| compound | space group | case | theory | remark | result | lab value |
|---|---|---|---|---|---|---|
| SiGe | P3m1, trigonal | - | DFT-r2SCAN | - | cell volume per atom 21 Å³/atom | - |
| MgSn3O4 | P4mm, tetragonal | pressurized to 0.5 GPa | revTPSS | - | hole eff. mass (directional harmonic avg.) 0.868 m₀ | - |
| Mo4Mn5CrCo2 | C2/m, monoclinic | - | DFT-PBEsol | - | Debye temperature from elastic constants 564.3 K | - |
| Sn3GeTe4 | P2/c, monoclinic | +1.5% axial strain in the [001] direction | DFT-r2SCAN | - | cell volume per atom 32 Å³/atom | - |
| Ga2BiSb | P-4m2, tetragonal | 33% unlike-species pairs, P-4m2 ordering | AM05 | doubtful: it includes the strain energy of another functional's geometry | E − E(P-4m2 order, 17% unlike pairs) 0.689 meV atom⁻¹ | - |
| PdTe | Fm-3m, cubic | - | RPA@r2SCAN | - | formation enthalpy -0.3 eV atom⁻¹ | PdTe (kotulskite, P63/mmc): formation enthalpy = -37.7 kJ/mol (298.15 K) |
| CMn2 | P-3m1, trigonal | - | r2SCAN+rVV10 | - | cell volume per atom 10 Å³/atom | - |
| δ′-Ti2N | - | (110) biaxial strain, ε = +0.75% | DFT-r2SCAN | - | cell volume per atom 13 Å³/atom | unstrained Ti2N (I41/amd): volume = 12.58 Å³/atom (diffraction) |